Simulation summary

r2SCAN gives the (106) Zr2GaSi3 surface [No. 38] a surface energy of 1.54 J/m². HSE06 gives Si39C41 [P-4] a density of 3.25 g/cm³ and an energy above competing phases of 40 meV/atom. an estimate of Ce³⁺'s light (PBEsol ΔSCF and a learned potential's force constants, scaled to measurement) gives SrHf7O15 [No. 2] an estimated energy of Ce³⁺'s 5d-4f emission of 2.92 eV. r2SCANh predicts that yttrium indate [No. 62] has a theoretical band gap of 4.27 eV. Experiment gives YInO3 (P63cm) a band gap of 3.8 eV (powder, diffuse reflectance edge). r2SCAN, against HSE06's band edges predicts that a H interstitial (H(i)) in wurtzite-stannite CZGeS has a defect's donor level, below the conduction-band bottom of 0.67 eV, a defect's acceptor level, above the valence-band top of 1.10 eV, a defect's deepest level, from the nearer band edge of 0.67 eV and a formation energy of interstitial H⁺ at the valence-band top of 1.04 eV. r2SCAN+U predicts that CaFe2Sb2(PO4)5(SO4) [P1] has a formation energy of -2.19 eV per atom. r2SCAN predicts that PdCu47Ge6 [P1] has a shear modulus of 41 GPa and a Young's modulus of 113 GPa. r2SCANh gives Ga16Al15Si2As31 [No. 160] a theoretical band gap of 1.33 eV. r2SCAN+U predicts that Mg2NiO4 [No. 65] has a theoretical band gap of 1.90 eV. r2SCAN predicts that the (010) Na2Ba9Sn3O4 surface [No. 65] has an adsorption energy of whole NH3 in r2SCAN of -0.68 eV. PBEsol predicts that the (116) surface of MgCu2Si2 [I4/mmm] has a surface energy of 1.18 J/m². r2SCAN+rVV10 gives ordered In0.5Al0.5N [No. 156] a magnetic moment of 0.00 μB per atom. HSE06 predicts that Rh3InSnS2 [No. 166] (spin-paired calculation) has a theoretical band gap of 0.52 eV. HSE06 predicts that K2RuH6 [No. 225] has a theoretical least direct gap of 2.62 eV. r2SCAN gives LaCoGe3 [I4mm] a volume of 18.6 Å³ per atom. Experimentally, it has a volume of 18.67 Å³/atom (diffraction). r2SCAN gives the (20-1) TaW2Mo surface [No. 12] a surface energy of 3.61 J/m². HSE06 gives MoZn4In8Sn3P16 [No. 115] a theoretical band gap of 1.15 eV. r2SCAN+rVV10 predicts that CoBi3 [No. 14] has a volume of 26.1 Å³ per atom. r2SCAN predicts that an Ag interstitial (Ag(i)) in BaInF5 [No. 14] (remark: may include the filling of a band) has a binding energy of one added Ag atom of -3.19 eV. r2SCAN+rVV10 predicts that Sc4N3Br [No. 194] has a formation energy of -1.94 eV per atom. r2SCAN gives Na5Ca7Co4N12 [No. 6] a formation energy of -0.52 eV per atom. r2SCAN gives La2Pt6Ga [No. 12] a magnetic moment of 0.00 μB per atom. r2SCAN+rVV10, against HSE06's band edges gives a H interstitial (H(i)) in CuBS2 [No. 92] a defect's deepest level, from the nearer band edge of 0.65 eV, a defect's donor level, below the conduction-band bottom of 2.25 eV and a defect's acceptor level, above the valence-band top of 0.65 eV. r2SCAN predicts that ordered Zr0.25Ti0.75Si [No. 59] has a bulk modulus of 152 GPa. r2SCAN+rVV10 gives In2SbSe2 [No. 166] an energy of the cheapest swap of two unlike atoms of 2.80 eV. r2SCAN gives BaRuIn3 [Pm-3m] a shear modulus of 33 GPa and a Young's modulus of 85 GPa. r2SCAN+rVV10 gives CsAgZrS3 [P21/m] (elements: metals) an energy of the cheapest swap of two unlike atoms of 1.54 eV. r2SCAN gives Co10Pt20BP4 [No. 83] a shear modulus of 81 GPa and a Young's modulus of 217 GPa. r2SCAN gives Ti9In4C6 [No. 164] a shear modulus of 94 GPa and a Young's modulus of 234 GPa. r2SCAN predicts that Zn3Al5Re4O11N5 [No. 160] has a volume of 10.2 Å³ per atom. HSE06 predicts that In4AlAs5 [R3m] has a formation energy of -0.38 eV per atom. PBEsol predicts that Ca12Si3O16(OH)4 [No. 86] has a volume of 12.0 Å³ per atom.